Calculated properties

| compound | space group | system | experiment | functional | remark | maximum zone-center phonon frequency (no LO-TO splitting) [1/cm] |
|---|---|---|---|---|---|---|
| Cs3H2F | Immm | at 1.5 GPa | - | MACE-MPA-0 (machine-learned potential) | without LO-TO splitting | 628 |
| orthorhombic Ga2In3As5 | Imm2 | - | In0.6Ga0.4As (alloy, F-43m): highest zone-centre phonon = 255 cm⁻¹ (far-infrared reflectivity) | PET-MAD-S 1.6 (machine-learned potential) | without LO-TO splitting | 246 |
| trigonal In3N2As | P3m1 | - | - | r²SCAN | without LO-TO splitting | 537 |
| cubic AgCu4Y | F-43m | with the lattice vectors of YPd4Ag | - | r²SCAN | without LO-TO splitting | 175 |
| MgScCuZn | F-43m | - | - | PBEsol | without LO-TO splitting | 267 |
| rhombohedral Al4AuCaGe2 | R-3m | - | - | PET-OMat-S (machine-learned potential) | without LO-TO splitting | 285 |
| rhombohedral Zn2HgCdTe4 | R3m | - | - | Stillinger-Weber (force field) | without LO-TO splitting | 268 |
| cubic TaTi3C | Pm-3m | - | - | LDA+SOC | without LO-TO splitting | 637 |